Calculated properties

Sn5C3 (I-42m, #121)
functional: SCAN+rVV10
ΔH_f: 0.89 eV per atom

In5AlP4Sb2 (P3m1, #156)
functional: DFT (LDA)
ΔH_f: -0.17 eV per atom

NbNiSi (I4/mmm, #139)
functional: DFT-PBEsol
bulk elastic modulus: 219 GPa

wurtzite CdS, +2% uniaxial strain along [0001]
functional: DFT-PBEsol
wavenumber of the lowest-lying optical phonon at the Brillouin zone centre (negative if imaginary): 43.01 cm-1
κ_l,avg (300 K): 14.96 W/m·K
κ_ph(300 K) perpendicular to the c axis: 14.23 W/m·K
phonon thermal conductivity along the c-axis at 300 K: 16.41 W/m·K
directionally averaged lattice thermal conductivity at 300 K without isotope scattering: 15.72 W/m·K
measured: unstrained CdS (P63mc): thermal conductivity = 20 W/(m K) (283 K, handbook value), thermal conductivity = 20 W/(m K) (along c, 300 K); unstrained CdS (greenockite, P63mc): thermal conductivity = 14 W/(m K) (in the basal plane)

TiO3 (R-3m, #166)
functional: MS-PBEl
remark: doubtful: it includes the strain energy of another functional's geometry
ΔH_f: -1.56 eV per atom

Sr3ZnO (Pm-3m, #221), on the lattice of Ca3ZnO
functional: rMS-RPBEl
density of states N(E) averaged over approximately E_F ± 0.2 eV: 0.906 states/eV per atom

MgNiCuSn (F-43m, #216)
functional: BEEF-vdW
bulk elastic modulus: 91 GPa

NaAgLiRhH6 (F-43m, #216)
functional: DFT (r2SCAN)
mass density: 4.605 g/cm^3
average distance from each atom to its closest neighbor: 1.844 Å
lattice parameter a: 7.087 Å
average nearest-neighbor distance around Na (CN = 12): 2.509 Å
average nearest-neighbor distance around Ag (CN = 12): 2.509 Å

MgZn2SeTeS (Cm, #8)
functional: DFT (r2SCAN)
average volume per atom: 24.7 Å³ per atom

BaZnGa2Al (I-4m2, #119), -2% uniaxial strain along [001]
functional: DFT-PBEsol
wavenumber of the lowest-lying optical phonon at the Brillouin zone centre (negative if imaginary): 69.57 cm-1

Na3InP2 (Ibam, #72), -3% biaxial strain in the (001) plane
functional: DSH
calculated bandgap energy: 1.86 eV
measured: unstrained Na3InP2 (P21/c): band gap = 1.37 eV (powder, UV-Vis reflectance)

Ti3C2Al (P63/mmc)
functional: DFT (r2SCAN)
mass density: 4.252 g/cm^3
average distance from each atom to its closest neighbor: 2.230 Å
lattice parameter a: 3.069 Å
unit-cell edge length c: 18.63 Å
mean bond length between the Al site and its 12 nearest neighbours: 2.983 Å
measured: density = 4.2 g/cm³ (312 MAX phase), a = 3.079, c = 18.589 Å (polycrystal, Rietveld refinement)

B4AlSb3As2 (Imm2, #44)
functional: PET-MAD-S 1.6 (machine-learned potential)
wavenumber of the lowest-lying optical phonon at the Brillouin zone centre (negative if imaginary): 77.68 cm-1

ScPt2Zn3 (P6/mmm), +0.5% biaxial strain in the (0001) plane
functional: r2SCAN+D3(BJ)
density of states N(E) averaged over approximately E_F ± 0.2 eV: 0.527 states/eV per atom
strain energy: 0.660 meV per atom
mean in-plane stress σ_∥ (positive = tensile): 1.238 GPa

KCaBiI6 (P312, #149), +1.6% biaxial strain in the (0001) plane
functional: hybrid DFT (HSE06)
calculated smallest direct gap: 3.674 eV

Sr4P2HBr (R-3m)
functional: DFT (r2SCAN)
remark: doubtful
harmonic average of the effective mass of holes over crystal directions: 1.050 m_e

CdPbS2 (R3m, #160), on the lattice of CdHgS2
functional: hybrid DFT (HSE06)
remark: without LO-TO splitting
maximum zone-center phonon frequency (no LO-TO splitting): 344 cm-1

Hf3TiIr4 (Imm2, #44), -1.5% biaxial strain in the (100) plane
functional: MACE-MPA-0 (machine-learned potential)
remark: without LO-TO splitting
maximum zone-center phonon frequency (no LO-TO splitting): 219 cm-1

Hf2SnTiO8 (Cmm2, #35)
functional: r2SCAN+D3(BJ)-ATM
wavenumber of the lowest-lying optical phonon at the Brillouin zone centre (negative if imaginary): 92.67 cm-1
mean clamped-ion dielectric constant: 4.808
long-wavelength index of refraction (isotropic average): 2.193

TaRh2Cu (P4/mmm, #123)
functional: DFT (r2SCAN)
mass density: 13.35 g/cm^3
average distance from each atom to its closest neighbor: 2.660 Å
lattice parameter a: 3.989 Å
unit-cell edge length c: 3.520 Å
mean bond length between the Cu site and its 12 nearest neighbours: 2.714 Å

TeSe2 (C2, #5)
functional: r2SCAN+rVV10
calculated smallest direct gap: 0.824 eV

SnGe12Si3 (P3m1, #156), +3% biaxial strain in the (0001) plane
functional: DFT-PBEsol
remark: without LO-TO splitting
maximum zone-center phonon frequency (no LO-TO splitting): 375 cm-1

Y3Zn2CdIn6 (C2/m, #12)
functional: DFT (r2SCAN)
average volume per atom: 22.9 Å³ per atom

Rb2I2BrCl (Cm, #8), 1 + 1 superlattice
functional: N12
remark: doubtful
harmonic average of the effective mass of holes over crystal directions: 2.493 m_e